tetragonal InZn₄Cu₅ (space group P4/mmm) ([110] axis strained uniaxially by +1.6%) was studied in r²SCAN+SOC, where its density of states within about 0.2 eV of the Fermi level equals 0.225 states/eV per atom.
Within r²SCAN, monoclinic Pd₇Nb₂ (space group C2/m) is found to have a density of states within about 0.2 eV of the Fermi level of 0.616 states/eV per atom.
Within PBEsol, CaCuFeGe2 (space group I-4m2) (remark: not the ground state) is found to have a density of states within about 0.2 eV of the Fermi level of 0.699 states/eV per atom, a spin polarisation near the Fermi level of -30.47 %, a largest spin moment on one atom of 1.973 μB, a magnetocrystalline anisotropy per volume (positive for an easy axis) of -1.341 MJ/m³ and an orbital moment of the most magnetic element of 0.068 μB.
tetragonal Al₃Mn₂Ir (space group P4/mmm) was studied in WC, where its density of states within about 0.2 eV of the Fermi level equals 0.666 states/eV per atom, its spin polarisation near the Fermi level equals -76.83 %, its largest spin moment on one atom equals 1.711 μB, its magnetocrystalline anisotropy (positive for an easy axis) equals 0.032 meV/atom, its magnetocrystalline anisotropy per volume (positive for an easy axis) equals 0.401 MJ/m³ and its orbital moment of the most magnetic element equals 0.052 μB.
D03 AlFe₃ ([111] axis strained uniaxially by -1.2%) was studied in HSE06 (remark: doubtful: the cells may be in different spin or electronic states, so their differences needn't come from the stated change), where its density of states within about 0.2 eV of the Fermi level equals 0.476 states/eV per atom, its spin polarisation near the Fermi level equals -51.57 %, its largest spin moment on one atom equals 3.098 μB, its energy relative to the unstrained cell equals -1.405 meV/atom and its uniaxial stress, positive in tension equals -1.224 GPa. Experimentally, unstrained AlFe3 (Fm-3m) has an ordered moment of 2.18 μB (for Fe).
Ni (space group Pm-3n) was studied in rSCAN, where its density of states within about 0.2 eV of the Fermi level equals 1.969 states/eV per atom, its spin polarisation near the Fermi level equals -86.13 % and its largest spin moment on one atom equals 0.722 μB. When Ni (fcc, Fm-3m) is measured, the ordered moment is 0.6 μB (for Ni, 0 K, neutron diffraction).
Within OFR2, cubic Ta (space group Pm3̄n) is found to have a density of states within about 0.2 eV of the Fermi level of 0.936 states/eV per atom.
orthorhombic NiPtPdSi₃ (space group Pmm2) was studied in LDA, where its density of states within about 0.2 eV of the Fermi level equals 0.337 states/eV per atom.